Calculated properties

optB88-vdW run on Mg2BiTe2 (P63/mmc) finished: electronic density of states near the Fermi level (within about 0.2 eV) = 0.826 states/eV per atom
DFT (PBE) run on PtPd (Imma) finished: volume per atom = 15.4 Å³ per atom
HSE06@PBE run on 2H-GaP, +4.5% (11-20) biaxial strain finished: calculated direct gap Eg,dir = 1.690 eV; vs measured: GaP (P63mc): band gap = 2.19 eV (nanostructure, film, 10 K, photoluminescence excitation)
DFT (PBE) run on LiNbO3-type LiTaO3, +2.4% (0001) biaxial strain finished: (0001) out-of-plane strain = -1.310 %
DFT (r2SCAN) run on HfZrSi2O8 (I-4m2) (remark: doubtful: it includes the strain energy of another functional's geometry) finished: formation energy from the elements = -3.50 eV atom⁻¹
DFT (LDA) run on TiS2 (P-3m1), +1% biaxial strain in the (0001) plane finished: lowest zone-center optical phonon frequency (negative if imaginary) = 165.9 cm⁻¹
DFT (PBEsol) run on ordered ZnS0.5Te0.5 (Cm) finished: volume per atom = 23.4 Å³ per atom
DFT (r2SCAN) run on MgTe (Fm-3m), +0.5% (001) biaxial strain finished: energy difference ΔE with respect to the unstrained lattice = 0.352 meV atom⁻¹, average in-plane stress (tensile positive) = 0.520 GPa
DFT (PBEsol) run on hexagonal InFeO3 (P63/mmc) finished: electronic density of states near the Fermi level (within about 0.2 eV) = 0.532 states/eV per atom, spin polarisation in the vicinity of the Fermi level = 32.15 %, largest atomic spin magnetic moment = 3.679 μB
DFT (LDA) run on SnO2 (P3221) finished: volume per atom = 15.4 Å³ per atom; vs measured: SnO2 (P42/mnm): volume = 11.92 Å³/atom (diffraction)
MACE-MPA-0 (machine-learned potential) run on Sn3GeO4 (Cm) (remark: doubtful: it includes the strain energy of another functional's geometry) finished: formation energy from the elements = -1.24 eV atom⁻¹
DFT (PBEsol) run on GaB2N2P (P3m1) finished: calculated band gap = 0.62 eV
PBE+D3(BJ) run on Mo3ReS8 (Pmm2), +1% uniaxial strain along [001], other dimensions held (remark: doubtful: a control may not isolate what it is meant to, or may not be quite as described) finished: mean nearest-neighbour distance = 2.393 Å, shortest Mo–neighbor distance in the first coordination shell = 2.397 Å, distance from Mo to its farthest first-shell neighbor = 2.447 Å
DFT (LDA) run on Ag6BiSbO8 (P2) (remark: doubtful: it includes the strain energy of another functional's geometry) finished: formation energy from the elements = -0.67 eV atom⁻¹
PET-OMAD-S (machine-learned potential) run on InBSb2 (R3m) finished: G_VRH = 22.59 GPa, modulus of elasticity (Hill average) = 59.73 GPa, C11 = 71.87 GPa, C12 = 33.02 GPa, C13 = 48.39 GPa, C33 = 131.4 GPa
PBE+U run on SrNbNi4O8 (P4/m) finished: largest atomic spin magnetic moment = 1.600 μB
DFT (PBEsol) run on Mg3CdF8 (P2/m) finished: volume per atom = 12.0 Å³ per atom
HSE06@PBE run on MgZnHf2O6 (R3) finished: calculated direct gap Eg,dir = 6.408 eV
DFT (PBE) run on InAlO3 (R3c), +1.5% (0001) biaxial strain, out-of-plane dimension fixed finished: calculated band gap = 2.10 eV
PET-MAD-S 1.6 (machine-learned potential) run on NiTi (P21/m), -4.5% biaxial strain in the (010) plane (remark: without LO-TO splitting) finished: highest phonon wavenumber at q = 0 (without LO–TO splitting) = 274 cm⁻¹
DFT (PBEsol) run on ordered Ga0.2Sc0.8N (I4/m), at the lattice parameters of InSc4N5 finished: lowest zone-center optical phonon frequency (negative if imaginary) = 34.19 cm⁻¹, orientationally averaged electronic relative permittivity εr,∞ = 10.78, isotropically averaged refractive index n(λ → ∞) = 3.283
DFT (PBEsol) run on pretulite (ScPO4), -0.75% uniaxial strain parallel to [110] finished: cell parameter a = 6.575 Å, cell parameter along the c axis = 5.793 Å, mass per unit volume = 3.712 g/cm³, mean nearest-neighbour distance = 1.645 Å, shortest O–neighbor distance in the first coordination shell = 1.545 Å, distance from O to its farthest first-shell neighbor = 1.545 Å; vs measured: unstrained ScPO4 (pretulite, I41/amd): density = 3.71 g/cm³ (calculated from X-ray cell); unstrained ScPO4 (tetragonal, I41/amd): a = 6.578, c = 5.79 Å
revPBE run on NiPb2 (Pnnm) finished: lowest zone-center optical phonon frequency (negative if imaginary) = 37.97 cm⁻¹
DFT (PBEsol) run on In2Al2As3Bi (R3m) finished: formation energy from the elements = -0.15 eV atom⁻¹
SevenNet-0 (machine-learned potential) run on HfZrTa3NbC6 (Cm) finished: volume per atom = 11.7 Å³ per atom
rev-vdW-DF2 run on H2O (P42nm), ε = +3.6% along [001], all other strain components zero finished: harmonic mean of the directional hole effective masses = 2.468 m_e, energy difference ΔE with respect to the unstrained lattice = 0.247 meV atom⁻¹, stress along the uniaxial loading direction (positive for tension) = 1.228 GPa
r2SCAN+D4 run on ordered CuS0.5Se0.5 (P3m1), +1.5% uniaxial strain parallel to [0001] finished: electronic density of states near the Fermi level (within about 0.4 eV) = 0.342 states/eV per atom
SevenNet-l3i5 (machine-learned potential) run on Hf2Sn2S7Se (Cm), +1% uniaxial strain parallel to [001] finished: volume per atom = 24.6 Å³ per atom
MACE-MPA-0 (machine-learned potential) run on Mg5HgO6 (P2/m) (remark: without LO-TO splitting) finished: highest phonon wavenumber at q = 0 (without LO–TO splitting) = 577 cm⁻¹
DFT (PBEsol) run on Ta5Cr5N12 (P321) finished: electronic density of states near the Fermi level (within about 0.4 eV) = 0.371 states/eV per atom, spin polarisation in the vicinity of the Fermi level = 49.87 %, largest atomic spin magnetic moment = 2.025 μB
DFT (PBE) run on CuO2 (Fd-3m) finished: volume per atom = 11.8 Å³ per atom; vs measured: CuO2 (Fmmm): volume = 18.93 Å³/atom (diffraction)
PBE+D4 run on ordered In0.5Ga0.5N (Pmc21), +1.5% uniaxial strain parallel to [010] finished: calculated direct gap Eg,dir = 0.468 eV; vs measured: In0.5Ga0.5N (alloy, wurtzite, P63mc): band gap = 1.75 eV (film, 295 K, optical absorption)